Simulation summary

## cupric molybdate-III
r2SCAN meta-GGA results
remark: not the ground state; doubtful: two programs disagree under PBEsol
lattice constant a: 4.746 Å
experimental value: a = 4.737, b = 4.872, c = 5.864 Å (crystal structure determination, on the paper's own axes)

## CrCu5 intermetallic (Cmmm, no. 65)
r2SCAN meta-GGA results
density of states within about 0.4 eV of the Fermi level: 0.349 states/eV per atom
highest zone-centre vibration of the computed cell: 266.6 cm⁻¹
largest spin moment on one atom: 3.523 μB

## InSb-IV (Cmcm), +2.4% uniaxial strain along [001]
r2SCAN-L results
calculated band gap: 0.00 eV
experimental value: unstrained InSb (cubic, F-43m): band gap 0.18 eV (300 K)

## magnesium zirconium titanium nitride Mg2ZrTiN4 (P2/m, no. 10)
HSE06 hybrid DFT results
mean distance from Mg to its 6 nearest neighbours: 2.245 Å

## aluminum gallium nitride AlGaN2 (Cmmm, no. 65)
SCAN0 results
energy of mixing from GaN and AlN in the P42/mnm structure: 5.226 meV/atom

## Al6P2AsSb3 (P3m1, no. 156)
HSE06 hybrid DFT results
calculated smallest direct gap: 1.095 eV
hole mass (harmonic mean over directions): 0.292 m_e

## Zr4CN (Cmmm, no. 65), biaxially strained by -2% in the (010) plane
TM results
density of states within about 0.2 eV of the Fermi level: 0.605 states/eV per atom
mean in-plane stress, positive in tension: -8.066 GPa

## SrIrZn intermetallic (Imma, no. 74)
MS-B86bl results
remark: doubtful: it includes the strain energy of another functional's geometry
formation energy: -0.13 eV/atom

## Sc3HfAl8 intermetallic (P3m1, no. 156)
r2SCAN meta-GGA results
volume: 17.7 Å³/atom

## yttrium rhodium germanide Y2RhGe (Amm2, no. 38)
DFT (PBEsol) results
volume: 21.5 Å³/atom

## face-centered cubic palladium, under uniaxial strain of +1.6% in the [111] direction, other dimensions fixed
optB88-vdW results
density of states within about 0.2 eV of the Fermi level: 2.343 states/eV per atom
mean Fermi velocity: 2.742 10⁵ m/s
Drude plasma energy (mean over directions): 7.005 eV
Drude plasma energy (in the basal plane): 7.104 eV
Drude plasma energy (along c): 6.802 eV
resistivity times mean free path, ρλ (mean over directions): 4.436 10⁻¹⁶ Ω m²
experimental value: unstrained Pd (Fm-3m): plasma energy 5.46 eV (Drude fit by eye to infrared optical constants), plasma energy 6.5 eV (crystalline, Drude fit)

## BaCu2P2 (P4/nmm)
LDA (VWN) results
density of states within about 0.2 eV of the Fermi level: 0.383 states/eV per atom

## zirconium hafnium nitride Zr3HfN4 (Pmm2, no. 25)
SevenNet-0 (machine-learned potential) results
bulk modulus: 251 GPa

## hafnium zirconium niobium nitride Hf3ZrNb2N6 (P-6m2, no. 187)
r2SCAN meta-GGA results
phonon-limited resistivity at 300 K: 56.7 μΩ cm

## SnS2 (Pnnm)
HSE06 hybrid DFT results
calculated smallest direct gap: 0.927 eV
experimental value: SnS2 (CdI2 type (C6), P-3m1): smallest direct gap 2.88 eV (direct transition, optical absorption)

## Cd2Mg4SOTe4 (C2, no. 5)
M05-2X results
calculated band gap: 4.04 eV

## TiAgZnIn intermetallic (Cmm2, no. 35)
SOGGA results
volume: 16.7 Å³/atom

## Pt3Cd2Cu intermetallic (P-3m1, no. 164)
r2SCAN meta-GGA results
formation energy: -0.18 eV/atom

## lithium azide (R-3m, no. 166)
DFT-LDA results
remark: without LO-TO splitting
highest zone-center phonon frequency: 2272 cm-1
experimental value: LiN3 (C2/m): highest zone-centre phonon 2092 cm⁻¹ (infrared-active asymmetric azide stretch)

## Rb2MgGeTe4 (I-42m, no. 121), biaxially strained by -1.6% in the (100) plane
DFT-LDA results
energy relative to the unstrained cell: 2.658 meV/atom
mean in-plane stress, positive in tension: -0.834 GPa

## SrNi2Si2N (I4/mmm), +3% uniaxial strain along [100], other dimensions held
r2SCAN meta-GGA results
mean distance to the nearest neighbour: 2.086 Å
shortest distance from N to its first shell of neighbours: 1.734 Å
longest distance from N to its first shell of neighbours: 1.734 Å

## Sn5Ge2Si3 (Imm2, no. 44), biaxially strained by -1.6% in the (100) plane
r2SCAN meta-GGA results
longest distance from Si to its first shell of neighbours: 2.600 Å
strain normal to the (100) plane: 1.276 %

## TiMo3S6Te2 (P3m1, no. 156), in the unit cell of ZrMo3S6Te2
r2SCAN+D3(BJ) results
net magnetic moment: 0.01 μB/atom

## YBi2O4Br (P4/mmm)
DFT (PBEsol) results
lowest optical phonon at the zone centre (negative if imaginary): 57.69 cm⁻¹
mean lattice thermal conductivity at 300 K: 7.400 W/(m K)
lattice thermal conductivity across the c axis at 300 K: 10.35 W/(m K)
mean lattice thermal conductivity at 300 K with a single isotope of each element: 7.431 W/(m K)